Calculated properties

rev-vdW-DF2 gives a freestanding sheet of CdSnI₃Br (Cm) (1L) a formation energy of -0.81 eV per atom. LDA gives a freestanding sheet of ScBiSb₂Te₆ (remark: doubtful) a valence band maximum below the vacuum level of 5.67 eV. r²SCAN predicts that a neutral Te-on-In antisite in In2GaTe3 (P-3m1) (24-atom cell) has an electronic DOS in a window of about ±0.4 eV centered on the Fermi energy of 0.419 states/eV per atom. GGA-PBE predicts that a vanadium-on-Ti substitution (site 1 of 2) in ordered Hf₀.₂₅Ti₀.₇₅O₂ (C222) (substituted fraction x = 1/9) has a total spin moment per cell of 1 μ_B and a largest atomic spin magnetic moment of 1.028 μ_B. vdW-DF2 gives a freestanding sheet of 2H-tungsten disulphide (P6₃/mmc) (2 layers thick) an electron affinity of 4.62 eV. Experimentally, WS2 (R3m) has an electron affinity of 3.62 eV (film, 1 layer, inverse photoemission with UPS). GGA-PBEsol predicts that the (0001) surface of hexagonal Gd2O3 (P-3m1) (11.7 Å film) has a γ_surf of 0.86 J/m^2. GGA-PBEsol gives CoNiGe₂Si₂(112̄0) surface (R3̄m) (t_film = 5.8 Å) a γ_surf of 1.48 J/m^2. GGA-PBE gives cristobalite-type boron arsenate(100) surface (I4̄) (t_film = 4.5 Å) (remark: doubtful: it includes the strain energy of another functional's geometry) a γ_surf of 1.27 J/m^2. GGA-PBE predicts that a Mo-on-W substitution (Mo_W) in W₂B (tungsten hemiboride) (I4/mcm) (1-in-16 doping, with -2% equibiaxial strain parallel to (001)) has an a of 5.470 Å, a length of lattice vector c of 4.885 Å, an average of the 15 shortest interatomic distances from the doping site of 2.756 Å and a relative change in volume per atom of -0.066 %. GGA-PBEsol gives a C-on-As substitution (C_As) (site 4 of 4) in Ga₅AlAs₆ (R3) (substituted fraction x = 1/12) a substitution energy of 2.27 eV. vdW-DF predicts that ZrSnTe₄ (C2/m) (remark: doubtful: it includes the strain energy of another functional's geometry) has a formation energy of -0.48 eV per atom. GGA-PBE predicts that Au substituting for Mg in MgCdZn2O4 (Pm) (1 in 4) has an a of 5.493 Å, a lattice parameter b of 3.377 Å, a length of lattice vector c of 5.909 Å, an average of the 4 shortest interatomic distances from the doping site of 2.372 Å and a relative change in volume per atom of 2.191 %. GGA-PBEsol gives an In-on-Sn substitution (In_Sn) in SnSi₁₁ (P4̄m2) (substituted fraction x = 1/4) a calculated gap between the highest occupied and lowest unoccupied levels of 0.000 eV. GGA-PBEsol predicts that ordered Cd₀.₂Zn₀.₈S₀.₂Se₀.₈ (Cm) has an a of 6.928 Å, a lattice parameter b of 4.001 Å and a length of lattice vector c of 16.64 Å. PBE+D3(BJ) gives a sheet of ZnGa2S4 (R-3m) (2 layers) a mean nearest-neighbour distance of 2.284 Å, a vertical height h between the lowest and highest atoms of 21.13 Å and an average spacing between adjacent layers of 12.11 Å. GGA-PBEsol gives a slab model of the (111) surface of Co (cobalt metal) (film thickness ~10 Å) a work function Φ of 5.20 eV. rev-vdW-DF2 predicts that Fe substituting for Pt (site 3 of 3) in Pt3Se4Te2 (P3m1) (1 in 12) has a substitution energy of 0.44 eV. r²SCAN gives Na₄Li₂MnBrCl₇ (Pmm2) (near pair) a total spin moment per cell of 10 μ_B and a largest atomic spin magnetic moment of 4.465 μ_B. GGA-PBE predicts that Ga₃As₂Sb (I4̄m2) has a calculated gap between the highest occupied and lowest unoccupied levels of 0.000 eV. r²SCAN predicts that In4GaP5 (R3m) has a harmonic mean of the directional hole effective masses of 0.179 m0. MACE-MPA-0 (machine-learned potential) gives CoPdNi (P3m1) a min. optical phonon freq. at Γ (imag. as negative) of 98.93 1/cm. LDA predicts that fcc platinum(110) surface (t_film = 7.0 Å) has a work function Φ of 5.49 eV. When it is measured, the work function is 5.4 eV ((110) face). GGA-PBEsol gives a neutral Cd-site vacancy (V_Cd) in zincblende cadmium(II) oxide (32-atom supercell) a mean outward displacement of first-shell atoms from the defect site of 0.236 Å and a largest displacement of a host atom of 0.236 Å. BLYP gives CoAuSi₂ (Pmn2₁) an electronic DOS in a window of about ±0.2 eV centered on the Fermi energy of 0.344 states/eV per atom.